Computed values

Calculations on a neutral Sn monovacancy (V_{Sn}) in rhombohedral Mg₂SnGeO₆ in R3, No. 146 (40-atom cell, from the pure elements) with r²SCAN yield a ΔEf of 10.90 eV.

In the lab, GaAs (P63mc) shows a = 3.989, c = 6.564 Å (powder). In the lab, GaAs (F-43m) shows a density of 5.32 g/cm³ (semi-insulating). Calculations on WZ gallium monoarsenide with PBEsol yield a lattice constant a of 4.010 angstrom, a cell parameter along the c axis of 6.609 angstrom, a theoretical density of 5.218 g cm⁻³, a mean NN distance of 2.461 angstrom and a min. internuclear distance of 2.461 angstrom.

Calculations on Pt2Ni in P-3m1 with PBEsol yield a calculated band gap of 0.00 eV.

Calculations on the (112̄0) surface plane of hexagonal CoCu in P6̄m2, No. 187 (6.1 Å film) with PW91 yield a specific surface energy of 2.30 J m-2.

Calculations on the (001) surface plane of monoclinic Ge₂Si₃ in C2/m, No. 12 (16.0 Å film, hydrogen-capped) with HSE06@PBE yield a calculated Eg^dir of 1.649 eV.

Calculations on tetragonal Sc₂BC₂ in I4/mmm, No. 139 with LDA (remark: doubtful: it includes the strain energy of another functional's geometry) yield a formation energy per atom of -0.62 eV atom⁻¹.

Calculations on the (100) surface plane of monoclinic Ta₂WMo₂ in C2/m, No. 12 (13.0 Å film) with PBEsol yield a vacuum work function of 4.07 eV.

With r2SCAN+D3(BJ), we obtain for trigonal SnTiS₄ in P3̄m1, No. 164 a lattice constant a of 3.544 angstrom and a cell parameter along the c axis of 11.63 angstrom.

With revPBE+D3(BJ), we obtain for a neutral Al vacancy (site 4 of 5) in InAl5As6 in Cm (36-atom cell) (remark: doubtful) a total magnetization of the cell of 0.276 Bohr magnetons and a largest atomic spin magnetic moment of 0.102 Bohr magnetons.

With r²SCAN, we obtain for Pb substituting for Zr (Pb_{Zr}) (site 2 of 2) in monoclinic HfZr₂TiN₄ in P2/m, No. 10 (1 in 8) a D(E) averaged from about 0.4 eV below to about 0.4 eV above EF of 0.339 states/eV per atom.

With PBE, we obtain for Li substituting for Zn (Li_{Zn}) (site 2 of 3) in trigonal CdZn₃O₄ in P3m1, No. 156 (1 in 12) an energy of substitution of 0.34 eV.

With SevenNet-0 (machine-learned potential), we obtain for orthorhombic GeTiO₄ in Cmmm, No. 65 a volume per atom of 10.3 Å³ per atom.

With r2SCAN+D3(BJ), we obtain for Cl substituting for Se (site 2 of 3) in In2Ga2Se3Te in P3m1 (16.7% Cl) a lattice constant a of 3.939 angstrom, a cell parameter along the c axis of 16.71 angstrom, an average distance from the dopant site to its 3 nearest neighbors of 2.818 angstrom and a relative variation of the volume per atom of -1.535 %.

Calculations on Sr2ZrTiO6 in P4/mmm with rSCAN (remark: doubtful: it includes the strain energy of another functional's geometry) yield a formation energy per atom of -3.53 eV atom⁻¹.

Calculations on neutral interstitial C (Cᵢ) in fluorite-type lutetium dihydride in Fm3̄m, No. 225 (24-atom cell) with PBEsol yield a D(E) averaged from about 0.4 eV below to about 0.4 eV above EF of 0.125 states/eV per atom.

With PBE, we obtain for the (112̄0) surface plane of hexagonal SrAlGe in P6̄m2, No. 187 (6.5 Å film) a specific surface energy of 0.79 J m-2.